Benchmark for Y3Si2O8Cl (Pnma)

Volume
- lab: 13.45 Å³/atom (diffraction)
- calculated, r2SCAN: 13.43 Å³/atom